Sc4C3 (I-43d) | DFT-r2SCAN | V/N 13 Å³/atom
Li2IrTeSe5 (P-1) | DFT-r2SCAN | V/N 22 Å³/atom
MnMoO4 (Pnma) | DFT-r2SCAN | V/N 14 Å³/atom; vs experiment: MnMoO4 (C2/m): volume 14.23 Å³/atom (diffraction)
NiIn4C2 (P-3, trigonal), without spin polarization | DFT-r2SCAN | V/N 20 Å³/atom
Cs15V(PO4)4Se4 (I-4, tetragonal) | DFT-r2SCAN | V/N 26 Å³/atom
MnAlSi2 (Cmcm, orthorhombic) | DFT-r2SCAN | V/N 13 Å³/atom
Cs12CrAs14O4I4 (P1), no spin | r2SCAN+rVV10 | V/N 37 Å³/atom
Cu4Bi2O (Cmcm, orthorhombic) | r2SCAN+rVV10 | V/N 16 Å³/atom